LiLa2IrO6 (P21/c): calculated and measured properties

Volume. Calculations give 12.67 Å³/atom with DFT (PBE) and 12.33 Å³/atom with DFT (r2SCAN). Experiment gives 12.29 Å³/atom (diffraction).